DFT results

When Bi<sub>4</sub>S<sub>3</sub>Te<sub>3</sub> in Cm (+3% equibiaxial strain in (0001), other strain components zero) is calculated with rev-vdW-DF2 (remark: doubtful: it relaxed to a cell whose proportions differ from the given one's by over 8%), the computed E<sub>g</sub> (direct) is 0.322 eV. Experimentally, unstrained Bi2Te1.5S1.5 (alloy, R-3m) has a band gap of 0.2 eV (ARPES at 10-80 K).

We ran HSE06+D3(BJ) on HfSnO4 in P-3m1 and found that its computed E<sub>g</sub> (direct) is 3.759 eV.

When Ga<sub>3</sub>InPSb<sub>3</sub> in Amm2 (-1.5% (100) biaxial strain) is calculated with PBE0, the computed E<sub>g</sub> (direct) is 1.286 eV and the median optical transition energy is 4.753 eV.

When Al<sub>2</sub>Ga<sub>5</sub>Sb<sub>7</sub> in I-4m2 is calculated with DFT-HSE06, the computed E<sub>g</sub> (direct) is 1.038 eV.

We ran HSE06+D3 on C<sub>2</sub>H<sub>6</sub>Hg in P2<sub>1</sub>/c and found that its computed E<sub>g</sub> (direct) is 5.322 eV.

When gold(III) chloride in P2<sub>1</sub>/c is calculated with DFT (LDA), the computed E<sub>g</sub> (direct) is 1.342 eV.

When YNaK<sub>2</sub>Cl<sub>6</sub> in R-3 is calculated with DFT-r2SCAN, the computed E<sub>g</sub> (direct) is 5.913 eV.

We ran DFT-HSE06 on AuLaCa<sub>2</sub>Te<sub>4</sub> in P2/m and found that its computed E<sub>g</sub> (direct) is 0.927 eV.